DFT results

LDA predicts that ScGaN2 [R-3m] has a calculated band gap of 1.33 eV.
In the lab, unstrained SnO2 (tetragonal, P42/mnm) shows a band gap of 3.6 eV. LDA (VWN) predicts that rutile SnO2 [P42/mnm] (+2% biaxial strain in the (001) plane, other dimensions held) has a calculated band gap of 0.20 eV.
GW (G₀W₀@PBE) gives rhombohedral NbKO₃ (+1.6% biaxial strain in the (0001) plane) a calculated band gap of 4.05 eV.
r²SCAN predicts that a nanosheet of HSnPO₃ has a calculated band gap of 4.61 eV.
r²SCAN predicts that CsMn2P2 [I4/mmm] (spins alternating (001) planes) has a calculated band gap of 0.00 eV.
revPBE gives InAlSb2 [P3m1] (on the lattice of InGaSb2) (remark: doubtful: the gap is so narrow that the bands may be crossed or inverted) a calculated band gap of 0.04 eV.
LDA (VWN) gives a nanosheet of HfTe₂ a calculated band gap of 0.00 eV.
rSCAN gives Al₂PAs [R3m, no. 160] a calculated band gap of 1.71 eV.
r²SCAN predicts that Al₂LuYO₆ [P-3m1, no. 164] (+1.6% biaxial strain in the (0001) plane, other dimensions held) has a calculated band gap of 4.05 eV.
In the lab, CdSe (hexagonal, P63mc) shows a band gap of 1.74 eV. r2SCAN+rVV10 predicts that CdSe [Cmcm, no. 63] has a calculated band gap of 0.25 eV.
HSE03 predicts that LaOBiTe₂ [P4/nmm, no. 129] has a calculated band gap of 0.83 eV.
HSE06@PBE predicts that ZnCd₃SSe₃ [Cm, no. 8] (+1% biaxial strain in the (001) plane) has a calculated band gap of 1.54 eV.
PBEsol+U gives TiVO4 [I-4m2] (started as I-4m2) a calculated band gap of 0.00 eV.
GGA-PBE gives ZnHgCdS₃ [P3m1, no. 156] (+2% biaxial strain in the (0001) plane) a calculated band gap of 0.45 eV.
Experiment gives SnSSe (alloy, P-3m1) a band gap of 1.59 eV (nanostructure, diffuse reflectance). r2SCAN+rVV10 gives 1T-SnSSe a calculated band gap of 1.21 eV.
GGA-PBE gives SnSiO₄ [F-43m, no. 216] a calculated band gap of 2.79 eV.
In the lab, unstrained TiO2 (anatase, I41/amd) shows a band gap of 3.2 eV (bulk). HSE06 predicts that anatase (TiO₂) (-1.5% biaxial strain in the (100) plane) has a calculated band gap of 3.62 eV.
Experimentally, BN (P-6m2) has an optical gap of 6.04 eV (deep-UV cryogenic micro-photoluminescence of the exciton). rev-vdW-DF2 gives BN [P-6m2, no. 187] a calculated band gap of 4.29 eV.
PW91 gives AlCrB₃ [Cm, no. 8] (-3% biaxial strain in the (001) plane) a calculated band gap of 0.00 eV.
LDA predicts that GaPtMn₂ [Pmmm, no. 47] has a calculated band gap of 0.00 eV.
Measurements on Pb0.5Sr0.5TiO3 (alloy) find an optical gap of 3.55 eV (film). PBE+U gives Ti₂PbSrO₆ [Pmm2, no. 25] (at 8 GPa) a calculated band gap of 2.56 eV.
HSE06@PBE predicts that HgCd₅S₆ [P3m1, no. 156] has a calculated band gap of 1.62 eV.
HSE06@PBE predicts that Mg4Ta2S9 [P-3c1] has a calculated band gap of 2.09 eV.
In the lab, ZrO2 (P21/c) shows a band gap of 5.5 eV. LDA gives monoclinic ZrO₂ [P2₁/c, no. 14] a calculated band gap of 3.66 eV.